| formula | space group | system | method | remark | electron effective mass [mₑ] | measured |
|---|---|---|---|---|---|---|
| magnesium silicon arsenide | Pna21 | - | PBEsol | - | 0.37 | - |
| In2SeS | - | two-dimensional crystal, ε_biax = +1.5% in plane | PBE | - | 0.20 | - |
| Cd4S3Se | R3m | +2% (0001) biaxial strain | PBE+D3(BJ) | - | 0.09 | - |
| Al2PAs | R3m | - | PBE | - | 0.32 | - |
| aluminum orthotantalate | P-4m2 | - | r2SCAN | doubtful | 0.84 | - |
| GeSi3O8 | P3 | (0001) in-plane biaxial strain of -1.5%, no out-of-plane cell relaxation | PBE | - | 0.62 | - |
| Sc4In3N7 | R-3m | R-3m atomic arrangement with 14% mixed pairs | PBEsol | - | 0.36 | - |
| aluminium orthovanadate | P-421m | - | PBE | - | 1.66 | - |
| Hf2TeSeS2 | - | two-dimensional crystal, ε_biax = +1% in plane | LDA | - | 0.41 | - |
| cinnabar-type mercury(II) telluride | - | -2% (0001) biaxial strain | r2SCAN | doubtful | 0.26 | unstrained HgTe (F-43m): electron mass 0.031 m_e (conduction-band minimum at Gamma8) |
| Zn6Te5S | P31m | - | mBJ | - | 0.21 | - |
| BAlNAs | Pmc21 | - | r2SCAN+D3(BJ) | - | 0.29 | - |
| LuGaAl2O6 | R3 | +2.4% biaxial strain in the (10-10) plane, other dimensions held | PBE | - | 0.34 | - |
| In3AlO6 | Cm | - | PBE | - | 0.17 | - |
| Ge3Si7 | Cm | - | PBE | - | 0.26 | - |
| Pb2CO3Br2 | P4/mbm | - | WC | - | 0.52 | - |
| In2GaSb3Se9 | - | two-dimensional crystal | PBEsol | doubtful | 0.13 | - |
| GdLuO3 | P3m1 | - | r2SCAN | doubtful | 2.82 | - |
| hafnium germanate | I41md | - | PBEsol | - | 0.32 | - |
| copper monoiodide | P3m1 | -1% (0001) biaxial strain | PBE+D3(BJ) | - | 0.21 | unstrained CuI (F-43m): electron mass 0.3 m_e (quoted handbook value) |
| thallium tetrafluoroaluminate | I4/mcm | -0.75% (110) biaxial strain | PW91 | - | 0.53 | - |
| Zr3Se5S | - | two-dimensional crystal | PBE | - | 0.39 | - |
| MgGe3Zn2O6 | P3m1 | - | PBEsol | - | 0.77 | - |
| KTaO3 | Pm-3m | +1.6% biaxial strain in the (111) plane | PBEsol | doubtful: the result may have an error that comes from the set-up or the analysis | 0.40 | unstrained KTaO3 (perovskite, Pm-3m): electron mass 0.8 m_e (density-of-states, Seebeck coefficient) |